First-principles data

Mg2RuGa (P63/mmc) by DFT (PBEsol) -> cell volume per atom 17.3 Å³/atom
lanthanum gold oxide (LaAuO₃) (R-3c, rhombohedral) by r2SCAN+D3(BJ) -> heat of formation -1.81 eV per atom
Rb₂Li₂ZnCdSe₄ (C222, orthorhombic) by DFT (r2SCAN) (remark: without LO-TO splitting) -> top zone-centre optical mode 371 cm^-1
H2HgNCl (Pmma), +0.5% uniaxial strain along [010] by MACE-MPA-0+D3(BJ) (machine-learned potential) -> strain energy per atom 0.031 meV/atom, axial stress under uniaxial loading (tensile positive) 0.123 GPa
Pb4CdSe5 (R-3m) by hybrid DFT (HSE06) -> theoretical electronic band gap 0.79 eV
OsB (P-6m2) by DFT (r2SCAN) -> bulk resistivity at room temperature 7.7 μΩ·cm
SnSi₅C₂ (Amm2, orthorhombic) by PET-OMAD-S (machine-learned potential) -> heat of formation 0.35 eV per atom
brownmillerite Sr₂In₂O₅ (Ima2, orthorhombic), under biaxial strain of +2.4% in the (100) plane, other dimensions fixed by DFT (PBEsol) (remark: without LO-TO splitting) -> top zone-centre optical mode 609 cm^-1
rubidium zinc phosphide (RbZnP) (P4/nmm, tetragonal) by DFT (r2SCAN) -> cell volume per atom 24.3 Å³/atom
cadmium mercury telluride (Cd₃HgTe₄) (Amm2, orthorhombic) by SCAN+rVV10 -> cell volume per atom 36.2 Å³/atom
Na₄Cl₃Br (Pm-3m, cubic) by r2SCAN+D3(BJ)-ATM -> heat of formation -2.09 eV per atom
HfRhPdSn intermetallic (F-43m, cubic) by DFT (PBEsol) -> theoretical electronic band gap 0.00 eV
TiNi₅ intermetallic (Cmmm, orthorhombic) by PET-OMat-S (machine-learned potential) -> heat of formation -0.30 eV per atom
chalcopyrite lithium indium telluride (I-42d, tetragonal) by DFT (r2SCAN) -> density 4.687 g cm⁻³, avg. NN distance rNN 2.779 Å, a-axis length 6.492 Å, c 12.67 Å, average Li-site bond length (4 nearest neighbors) 2.769 Å [experimental value: density 4.87 g/cm³ (tetragonal), a = 6.398, c = 12.46 Å]
Zr₄AgZn intermetallic (P4/mmm, tetragonal), fixed Ti₄AgZn cell by rMS-RPBEl -> theoretical electronic band gap 0.00 eV
Ga₂AlN₂As (P3m1, trigonal), pressurized to 4 GPa by DFT (LDA) -> cell volume per atom 13.6 Å³/atom